DFT results

Hf2SnSe6 (P-31m) | r2SCAN+D3(BJ) | isotropic shear modulus μ (Hill approximation) 19.71 GPa | Young's modulus (Voigt–Reuss–Hill average) 49.12 GPa | c11 110.0 GPa | c12 30.33 GPa | c13 9.26 GPa
Fe₃Pt₂Ni₃ (P4̄m2) | PBEsol | E_form -0.1 eV per atom
RuRh₂In₃ (I4/mmm), ordered, space group I4/mmm, 56% unlike pairs | r²SCAN | calculated band gap 0.0 eV
ordered In₂S₀.₅Te₂.₅ (C2/m) | optB88-vdW (remark: doubtful: it includes the strain energy of another functional's geometry) | E_form -0.2 eV per atom
ordered Cd₀.₈Mg₀.₂O (R3m), external pressure of 8 GPa | PBEsol | cell volume per atom 14 Å³ per atom
BaIn2O4 (I4/mmm) | rev-vdW-DF2 | calculated minimum direct band gap 1.036 eV; vs experimental value: BaIn2O4 (monoclinic, P21/c): band gap = 2.8 eV (powder, diffuse reflectance)
Sr₄SiGeO₈ (Cmmm) | LDA | calculated band gap 3.3 eV
ordered Zr₀.₅Ti₀.₅Pd (P4/mmm), (001) plane strained biaxially by -1% | LAK | calculated band gap 0.0 eV
Zr₂Nb₂Ge₃ (C2/m), (001) plane strained biaxially by +2.25% | HISS+SOC | calculated band gap 0.0 eV
DyCu2Pb (Fm-3m) | MACE-MPA-0 (machine-learned potential) | isotropic shear modulus μ (Hill approximation) 21.89 GPa | Young's modulus (Voigt–Reuss–Hill average) 59.42 GPa | c11 97.56 GPa | c12 55.06 GPa | c44 22.33 GPa | VRH Poisson's ratio 0.357
SrAg2F8 (I422) | HSE06 | cell volume per atom 17 Å³ per atom
Ir₇Ni (Fm3̄m) | SCAN+rVV10 | net magnetization 0.3 μB per atom
CdPtF₆ (P3̄1c), constrained to the ZnPtF₆ lattice | HSE06 | electron effective mass 1.69 m_0
Nb₃PtO₈ (Cm) | r²SCAN | E_form -2.3 eV per atom
Mg4HgPbSe4Te2 (Cm), +1.5% biaxial strain in the (010) plane | LDA | calculated band gap 1.0 eV
C₈H₇BrO₂Ru (P1̄) | HSEsol | calculated minimum direct band gap 3.717 eV